| crystal | space group | system | theory | remark | result | lab value |
|---|---|---|---|---|---|---|
| thoreaulite (Ta2SnO6) | - | at 10 gigapascals | PBEsol | - | hole eff. mass (directional harmonic avg.) 1.044 m_e | - |
| beryllium zinc selenide (BeZnSe2) | Cm | [010] axis strained uniaxially by +1.6% | r²SCAN | - | hole eff. mass (directional harmonic avg.) 0.359 m_e; E_strain 1.543 meV/atom; axial stress under uniaxial loading (tensile positive) 1.625 GPa | - |
| TiSi3O8 | P2/m | +0.5% biaxial strain in the (001) plane | r²SCAN | - | hole eff. mass (directional harmonic avg.) 1.520 m_e; E_strain 0.592 meV/atom; half-trace of the in-plane stress tensor (compression negative) 2.582 GPa | - |
| MgSnSb2O8 | C2/m | - | PBEsol | doubtful | hole eff. mass (directional harmonic avg.) 1.126 m_e | - |
| δ-GaSe | P63mc | - | r2SCAN+D3(BJ) | - | hole eff. mass (directional harmonic avg.) 0.310 m_e | GaSe (P63mc): hole mass = 2.16 m_e (film, 1 layer, in the basal plane, room-temperature ARPES) |
| vanadium molybdenum oxide (V2MoO8) | Cmm2 | - | r²SCAN | - | hole eff. mass (directional harmonic avg.) 1.941 m_e; median energy of optical excitations 4.804 eV | - |
| calcium magnesium selenide (CaMg5Se6) | C2/m | biaxially strained by +1.6% in the (100) plane, cell otherwise fixed | r2SCAN-L | - | hole eff. mass (directional harmonic avg.) 0.462 m_e; E_strain 4.791 meV/atom; half-trace of the in-plane stress tensor (compression negative) 2.304 GPa | - |
| CBr4N2S3 | Pna21 | at 1 gigapascals | HSE06+D3(BJ) | doubtful | hole eff. mass (directional harmonic avg.) 2.294 m_e | - |
| zirconium titanium nickel silicide (ZrTiNi2Si2) | R3m | - | PBEsol | - | hole eff. mass (directional harmonic avg.) 1.019 m_e | - |
| Mg6SSe2Te3 | Pm | - | LDA | - | hole eff. mass (directional harmonic avg.) 0.632 m_e | - |
| Lu6TeO12 | R-3 | - | PBEsol | - | hole eff. mass (directional harmonic avg.) 2.100 m_e; Hill shear modulus 76.24 GPa; VRH-averaged elastic modulus E 197.4 GPa; elastic stiffness coefficient c11 257.9 GPa; elastic stiffness coefficient c12 126.9 GPa | - |
| Ga6Se5S | P3m1 | - | r2SCAN+D3(BJ) | - | hole eff. mass (directional harmonic avg.) 0.338 m_e; Hill shear modulus 18.57 GPa; VRH-averaged elastic modulus E 47.28 GPa; elastic stiffness coefficient c11 126.2 GPa; elastic stiffness coefficient c12 47.75 GPa | - |
| Mg2Cd3S4Se | I-4m2 | - | TASK | - | hole eff. mass (directional harmonic avg.) 0.621 m_e | - |
| SiSSe | P21/c | - | LDA | doubtful | hole eff. mass (directional harmonic avg.) 1.310 m_e | - |
| Ac2OH4 | R-3m | - | r²SCAN | - | hole eff. mass (directional harmonic avg.) 0.637 m_e; Hill shear modulus 33.21 GPa; VRH-averaged elastic modulus E 87.60 GPa; elastic stiffness coefficient c11 153.4 GPa; elastic stiffness coefficient c12 81.32 GPa | - |
| zinc gallium tin oxide (ZnGa2SnO6) | R3 | [11-20] axis strained uniaxially by +3% | HSE06 | doubtful | hole eff. mass (directional harmonic avg.) 2.200 m_e | - |
| Te2Se | P63mc | - | HSE06+D3 | doubtful | hole eff. mass (directional harmonic avg.) 0.303 m_e | - |
| KNaPH | P3m1 | +1.5% uniaxial strain along [11-20] | BEEF-vdW | - | hole eff. mass (directional harmonic avg.) 1.176 m_e; E_strain 0.529 meV/atom; axial stress under uniaxial loading (tensile positive) 0.514 GPa | - |
| BNH2 | P43212 | at 1 gigapascals | r2SCAN+D4 | - | hole eff. mass (directional harmonic avg.) 5.586 m_e | - |
| hexagonal La2O3 | P-3m1 | - | BLYP | doubtful | hole eff. mass (directional harmonic avg.) 1.628 m_e | - |
| KLaSn2O6 | P4/mmm | - | SCAN | doubtful | hole eff. mass (directional harmonic avg.) 1.994 m_e | - |
| MnGeF4 | C2/c | - | PBEsol | - | hole eff. mass (directional harmonic avg.) 2.743 m_e; maximum spin magnetic moment on a single atom 4.312 Bohr magnetons | - |
| barium calcium manganese oxide (BaCaMnO4) | I4mm | [001] axis strained uniaxially by +1% | HSE06 | doubtful | hole eff. mass (directional harmonic avg.) 1.109 m_e | - |
| WMo3S6Se2 | Imm2 | +1.8% [001]/[100] shear strain | GFN1-xTB (tight binding) | doubtful: it relaxed to a cell whose proportions differ from the given one's by over 8% | hole eff. mass (directional harmonic avg.) 1.224 m_e; E_strain 1.100 meV/atom; shear stress 1.087 GPa | - |
| β-lutetium disilicate | - | at 3 gigapascals | MGGAC | - | hole eff. mass (directional harmonic avg.) 2.812 m_e | - |
| beta-bismuth orthoniobate | - | - | PBEsol | doubtful | hole eff. mass (directional harmonic avg.) 1.269 m_e | - |
| C16H11N3 | P-1 | at 1 gigapascals | LDA | - | hole eff. mass (directional harmonic avg.) 2.020 m_e | - |
| gold aluminum selenide (AuAlSe2) | I-42d | - | r²SCAN | - | hole eff. mass (directional harmonic avg.) 0.271 m_e | - |
| In2AlPAs2 | Pm | [001] axis strained uniaxially by -1% | r²SCAN | - | hole eff. mass (directional harmonic avg.) 0.163 m_e; E_strain 0.939 meV/atom; axial stress under uniaxial loading (tensile positive) -1.158 GPa | - |
| strontium lutetium niobium oxide (Sr2LuNbO6) | C2/m | - | PBEsol | - | hole eff. mass (directional harmonic avg.) 0.851 m_e | - |
| lanthanum orthotantalate | Cmc21 | - | r²SCAN | doubtful | hole eff. mass (directional harmonic avg.) 2.550 m_e | - |
| Pb3CdSeTe3 | Cm | - | v2-sregTM | - | hole eff. mass (directional harmonic avg.) 0.288 m_e | - |